Q: What does DFT-PBEsol give for lithium incorporated on the niobium sublattice in niobium(II) sulfide [P3m1] (1 in 18)?
A: The density of states within about 0.4 eV of the Fermi level is 0.540 states/eV per atom.

Q: What does DFT-PBEsol give for the (100) surface of BaCuCoF6 [C2] (8.4 Å film)?
A: The largest spin moment on one atom is 2.684 μB.

Task: estimate the DFT-r2SCAN result for the (010) surface of BaCuSn [C2/m] (8.7 Å film).
Answer: mean distance to the nearest neighbour 2.732 Å, distance between the film's outermost nuclei 6.740 Å and shortest distance between two atoms 2.479 Å

Task: estimate the DFT-HSE06 result for the Ni2PdSn4 (10-11) surface [R-3m] (10.6 Å film).
Answer: calculated band gap 0.00 eV

Task: estimate the sX-LDA result for the (010) surface of BeHgZnTe3 [Imm2] (6.4 Å film).
Answer: calculated band gap 1.53 eV

Q: What does DFT-HSE06 give for the AgF6FeK (100) surface [C2] (8.8 Å film)?
A: The electron affinity is 6.51 eV.

Task: estimate the DD-r2SCANH result for Ge2N2O [Cm].
Answer: calculated widest gap near the Fermi level 5.609 eV and calculated gap between filled and empty levels 5.609 eV

Task: estimate the rev-vdW-DF2 result for BaGa2Pd3 [P6/mmm].
Answer: density of states within about 0.4 eV of the Fermi level 0.332 states/eV per atom

Q: What does DFT-HSE06 give for chlorine incorporated on the oxygen sublattice (site 1 of 3) in high-pressure delta-divanadium pentoxide (10% Cl) (remark: doubtful)?
A: The calculated widest gap near the Fermi level is 1.331 eV.
Experimentally, undoped V2O5 (Pmmn) has a band gap of 2.06 eV (powder, diffuse reflectance).

Q: What does DFT-HSE06 give for the BaCu2Sb2 (100) surface [P4/nmm] (4.6 Å film)?
A: The density of states within about 0.2 eV of the Fermi level is 0.312 states/eV per atom.

Task: estimate the r2SCAN+D3(BJ)-ATM result for cadmium incorporated on the indium sublattice in In2P2Sr [R-3m] (1 in 14) (remark: doubtful).
Answer: substitution energy 0.58 eV

Task: estimate the DFT-r2SCAN result for Fe5Si [P2/m].
Answer: calculated band gap 0.00 eV

Q: What does DFT-HSE06 give for Hg3SSe2 [Cc] (remark: doubtful: it includes the strain energy of another functional's geometry)?
A: The formation energy is -0.29 eV per atom.

Q: What does N12 give for the thulium orthovanadate (001) surface [I4_1/a] (5.5 Å film)?
A: The largest spin moment on one atom is 1.716 μB.

Task: estimate the DFT-HSE06 result for the Cl4F2Rb2V (110) surface [C2/m] (22.4 Å film).
Answer: calculated band gap 3.13 eV

Task: estimate the DFT-PBEsol result for Ag3Al4Co2Cu [Amm2].
Answer: density 7.002 g/cm³, mean distance to the nearest neighbour 2.667 Å, lattice constant a 3.885 Å, lattice constant b 3.887 Å, lattice constant c 19.25 Å and mean distance from Cu to its 12 nearest neighbours 2.684 Å

Q: What does PET-OMat-S (machine-learned potential) give for Ge2SeSnTe2 [Cm] (remark: without LO-TO splitting)?
A: The highest zone-center phonon is 160 cm⁻¹.

Task: estimate the DFT-r2SCAN result for the (100) surface of NaLi2AgI4 [I-42m] (16.5 Å film).
Answer: calculated smallest direct gap 3.104 eV

Task: estimate the PET-OMAD-S+D3(BJ) (machine-learned potential) result for a two-dimensional (2D) nanosheet of Pt2Se6Sn [P-31m] (1 layer).
Answer: formation energy -0.20 eV per atom

Q: What does DFT-r2SCAN give for the (010) surface of TaNiP [Pnma] (3.6 Å film)?
A: The work function is 4.57 eV.

Task: estimate the DFT-HSE06 result for a two-dimensional (2D) nanosheet of SSeSnZn (remark: doubtful).
Answer: electron affinity 3.66 eV

Q: What does DFT-r2SCAN give for FeRh2Al8 [Immm] (remark: not the ground state)?
A: The lattice constant a is 4.037 Å, the lattice constant b is 7.388 Å, the lattice constant c is 10.74 Å, the density is 4.952 g/cm³, the mean distance to the nearest neighbour is 2.534 Å and the shortest distance between two atoms is 2.489 Å.

Task: estimate the HSE12s result for the CaNiSi3 (100) surface [I4mm] (4.0 Å film) (remark: doubtful: it includes the strain energy of another functional's geometry).
Answer: surface energy 1.11 J/m²

Task: estimate the DFT-HSE06 result for neutral copper in an interstitial position in Cd3HgTe6Zn2 [P3m1] (36-atom cell).
Answer: calculated gap between filled and empty levels 0.000 eV